Calculated properties

- GaAlO3 (space group R-3): DFT-PBEsol theoretical band gap 4.0 eV; vs experimental value: GaAlO3 (alloy, R-3c): band gap 6.45 eV (film, XPS energy-loss onset)